First-principles data

LiSn2Te3 (space group P3112)
functional: DFT-r2SCAN
heat of formation: -0.46 eV/atom

cubic trimanganese silicide (space group Pm-3m, no. 221)
functional: DFT-r2SCAN
maximum local moment m_max: 3.36 Bohr magnetons
magnetic polarization J: 0.37 T
absolute DOS spin polarization at EF: 4 %
FM stabilisation energy against the most favourable competing order: -119 meV per magnetic atom
experiment: Mn3Si (D0_3, Fm-3m): ordered moment 1.72 μB (for Mn, 4.2 K, C site)

Rb2LaSbSe4 (space group Cm)
functional: r²SCAN with spin-orbit coupling
bandgap computed using r2SCAN with SOC: 0.69 eV

orthorhombic BaLu2O4 (space group Cmcm, no. 63)
functional: DFT-PBE
magnetization M: 0.00 Bohr magnetons per atom

CdI2-type titanium dichloride, double counting: following, kelvin: 600
functional: PBEsol+DMFT at 600 K
share of the density of states projected onto magnetic ions at the poorer gap edge in dynamical mean-field theory (0 if there is no gap or a wide band sets it): 94 %

tetragonal dinickel silicide (space group I4/mmm, no. 139)
functional: DFT-r2SCAN
cell volume per atom: 12.2 A^3/atom
experiment: Ni2Si (P63/mmc): volume 10.22 Å³/atom (diffraction)

ZrSiSb (space group I4/mmm)
functional: DFT-r2SCAN
density ρ: 6.54 g/cc
E_hull (compound itself excluded from the hull): 70 meV atom⁻¹
E_coh per atom: 4.89 eV/atom
D(EF): 0.38 per eV per atom

cubic Cs6Na2Sn (space group Fm-3m, no. 225)
functional: DFT-PBE
magnetization M: 0.00 Bohr magnetons per atom

monoclinic Lu2SbS3I3 (space group P21/m, no. 11)
functional: r²SCAN+D4
cell volume per atom: 33.6 A^3/atom

monoclinic BaSb2O4 (space group C2/c, no. 15)
functional: DFT-HSE06
calculated bandgap energy: 2.61 eV

LiDyS2 (space group R-3m)
functional: DFT-r2SCAN
heat of formation: -2.13 eV/atom

La2AlCrO6 (space group Fm-3m)
functional: DFT-r2SCAN
cell volume per atom: 11.2 A^3/atom

rhombohedral LuWN3 (space group R3c, no. 161)
functional: r²SCAN+rVV10
magnetization M: 0.00 Bohr magnetons per atom

full-Heusler Ni2HfSn
functional: DFT-r2SCAN
bulk elastic modulus: 170 GPa

wurtzite-derived manganese germanium nitride
functional: DFT-r2SCAN
density ρ: 5.46 g/cc
E_coh per atom: 4.57 eV/atom
experiment: density 5.15 g/cm³ (MgGeN2 type, orthorhombic, hydrostatic displacement in CCl4)

monoclinic NaMnF4 (space group C2/m, no. 12), anion: F
functional: r²SCAN+rVV10
ΔE_hydrolysis (to HF): 0.30 eV per H₂O

tetragonal Li2FeAuAs2 (space group P-4m2, no. 115)
functional: DFT-HSE06
calculated Eg^dir: 0.92 eV

orthorhombic TlAuS (space group Cmcm, no. 63)
functional: r²SCAN+rVV10
magnetization M: 0.00 Bohr magnetons per atom

tetragonal V3SbH4 (space group P4/mmm, no. 123)
functional: DFT-r2SCAN
magnetization M: 0.39 Bohr magnetons per atom

cubic potassium metaantimonate (space group Fd-3m, no. 227)
functional: DFT-r2SCAN
cell volume per atom: 14.4 A^3/atom
experiment: KSbO3 (R-3): volume 15.11 Å³/atom (diffraction)

monoclinic Li3Fe2MoO6 (space group C2/m, no. 12)
functional: DFT-r2SCAN
calculated Eg^dir: 0.52 eV

tetragonal Ba2LuNbO6 (space group I4/m, no. 87)
functional: r²SCANh
magnetization M: 0.00 Bohr magnetons per atom

hexagonal GdNi2Al3 (space group P6/mmm, no. 191)
functional: DFT-r2SCAN
heat of formation: -0.63 eV/atom

cubic Sr3SbCl3 (space group Pm-3m, no. 221)
functional: HSEsol
calculated Eg^dir: 2.30 eV
calculated energy gap including spin-orbit interaction: 2.13 eV
density ρ: 3.38 g/cc
E_hull (compound itself excluded from the hull): 95 meV atom⁻¹

rhombohedral RbKGe2Cl6 (space group R3, no. 146)
functional: r²SCAN+rVV10
cell volume per atom: 29.1 A^3/atom

cubic magnesium plumbide (space group Fm-3m, no. 225)
functional: DFT-HSE06
calculated Eg^dir: 0.70 eV

tetragonal lutetium tellurate (space group P42/mnm, no. 136)
functional: DFT-HSE06
calculated bandgap energy: 4.70 eV

tetragonal sodium perrhenate (space group I41/a, no. 88)
functional: DFT-HSE06
calculated Eg^dir: 4.98 eV

cubic Ca3AsN (space group Pm-3m, no. 221)
functional: DFT-PBEsol
density ρ: 3.34 g/cc

tetragonal ScMgGe (space group P4/nmm, no. 129)
functional: DFT-r2SCAN
magnetization M: 0.26 Bohr magnetons per atom

orthorhombic Ca2Ni3Si8 (space group Amm2, no. 38)
functional: DFT-r2SCAN
density ρ: 3.90 g/cc
E_hull (compound itself excluded from the hull): 68 meV atom⁻¹
E_coh per atom: 4.68 eV/atom
D(EF): 0.35 per eV per atom

trigonal PbB2O3F2 (space group P-3, no. 147)
functional: r²SCAN+rVV10
modulus of rigidity: 38 GPa
modulus of elasticity in tension: 96 GPa